Simulation summary

zincite (ZnO), -1.5% equibiaxial strain in (0001) by GGA-PBEsol (remark: without LO-TO splitting) => maximum zone-center phonon frequency (no LO-TO splitting) 552 cm-1 [measured: ZnO (P63mc): highest zone-centre phonon = 552 cm⁻¹ (the silent B1 mode, at 10 K, by inelastic neutron scattering, on a single crystal)]
BiAuS2 (P3m1, #156) by LDA => density of states within about 0.2 eV of the Fermi energy 0.258 states/eV per atom, average band velocity magnitude at E_F 5.023 10⁵ m/s
Hg5MgSe3Te3 (P3m1, #156) by GGA-PBEsol (remark: doubtful: the k-mesh, or the interpolation on it, may be too coarse) => polycrystalline transverse sound velocity 1.239 km/s, elastic Debye temperature θ_D 132.2 K
SnCoLa2O6 (Fm-3m, #225), 2.5 GPa by HSE => computed bandgap energy 0.00 eV
NbTe2, atomically thin sheet by r²SCAN (remark: without LO-TO splitting) => maximum zone-center phonon frequency (no LO-TO splitting) 246 cm-1
Al3Cr (Pm-3m, #221), with the lattice vectors of CrIr3 by GGA-PBE => mean nearest-neighbour (NN) spacing 2.698 Å, mean bond length between the Al site and its 12 nearest neighbours 2.698 Å
NbSi4CGe4 (R3m, #160) by MACE-MPA-0 (machine-learned potential) (remark: without LO-TO splitting) => maximum zone-center phonon frequency (no LO-TO splitting) 529 cm-1
ReVSe2S2, atomically thin sheet, uniaxial strain of +1% in the sheet plane, transverse to the shortest primitive vector by PW91 => computed min. direct gap 1.173 eV